## In2Pd2Sr (I4/mmm)
DFT-r2SCAN results
mean atomic volume: 24.1 A^3/atom

## GaCsTe2 (C2/c)
r2SCAN+rVV10 results
mean atomic volume: 38.9 A^3/atom
measured: volume = 38.40 Å³/atom (diffraction)

## Re2HfN (I4/mmm)
DFT-r2SCAN results
mean atomic volume: 13.5 A^3/atom

## NiLiSb (P6_3/mmc)
DFT-PBEsol results
mean atomic volume: 16.9 A^3/atom